C6H12O4S (P21): theory against experiment

### Volume
| source | value | notes |
|---|---|---|
| r²SCAN+rVV10 | 7.79 Å³/atom | calculated |
| measured | 8.27 Å³/atom | 273 K, diffraction |